DFT results

At the DFT (r2SCAN) level, ScCo2 (P63/mmc) shows a cell volume per atom of 13.8 Å3/atom. Experimentally, ScCo2 (Fd-3m) has a volume of 13.63 Å³/atom (diffraction).
At the r2SCAN+U level, Ba2Co2ClF7 (No. 11) shows a hole effective mass along c of 5.6 m_0 and a mh* along b of 13 m_0.
At the r2SCAN shifted to the HSE06 gap level, Bi4Nb2O11 (P-1) shows a photon energy at which the direct absorption coefficient reaches 1 μm⁻¹ of 3.61 eV, a calculated energy difference ΔE (absorption onset minus band gap) of 0.13 eV, a photon energy at which the direct absorption coefficient reaches 10 μm⁻¹ of 4.24 eV, an absorption coefficient at 589 nm from direct transitions of 0.00 per μm and an ideal solar conversion efficiency of a 0.5 micron thick PV cell without phonon-assisted absorption of 0.8 %.
According to DFT (r2SCAN), 57Fe Mössbauer spectroscopy of HfFe2Al10 (No. 63) has a chemical isomer shift of Fe relative to metallic α-iron of 0.23 mm/s, a quadrupole splitting ΔEQ of Fe of 0.34 mm/s, a principal component of the electric field gradient at the iron site of 2.00 ×10²¹ V/m² and a Fe quadrupolar asymmetry parameter ηQ of 0.25.